Simulation summary

When a BaFeRhP2(1 0 0) slab (I-4m2) (slab thickness = 5.8 Å) is calculated with HSE06, the magnetic moment per atom is 0.5 Bohr magnetons per atom.

We ran vdW-DF2 on nitrogen incorporated on the oxygen sublattice in AgCu2O4 (C2/c) (1 of 16 replaced) (remark: doubtful: it includes the strain energy of another functional's geometry) and found that its substitution energy E_sub is 3.4 eV.

When a Sc3Pt2Ag3(10-10) slab (P-62m) (slab thickness = 12.5 Å) is calculated with PBEsol, the electronic density of states near the Fermi level (within about 0.2 eV) is 0.644 states/eV per atom.

When chlorine incorporated on the selenium sublattice (site 2 of 3) in La3MnGaSe7 (P6_3) (1 of 28 replaced) is calculated with SOGGA (remark: not the ground state), the total spin moment per cell is 19 μB and the largest local magnetic moment (spin contribution) is 4.159 μB.

When the (001) surface of monoclinic NaSbS2 (C2/c) (14.2 Å film) is calculated with HSEsol, the calculated E_g is 1.3 eV. When NaSbS2 (C2/c) is measured, the optical gap is 1.73 eV (at room temperature, by diffuse reflectance, on a powder).

We ran r²SCAN on Sn3Ge6Si14P (P1) (near configuration) and found that its lattice parameter a is 10.50 angstrom, its cell parameter along the b axis is 10.48 angstrom, its c is 11.33 angstrom and its shortest P–P distance is 2.614 angstrom.

We ran r²SCAN on TiBi4 (P4/mcc) (remark: doubtful) and found that its electronic density of states near the Fermi level (within about 0.2 eV) is 0.625 states/eV per atom.

When neutral antisite niobium on the molybdenum sublattice (site 1 of 4) in NbMo15 (Pm-3m) (32-atom simulation cell) is calculated with r²SCAN, the electronic density of states near the Fermi level (within about 0.4 eV) is 0.532 states/eV per atom.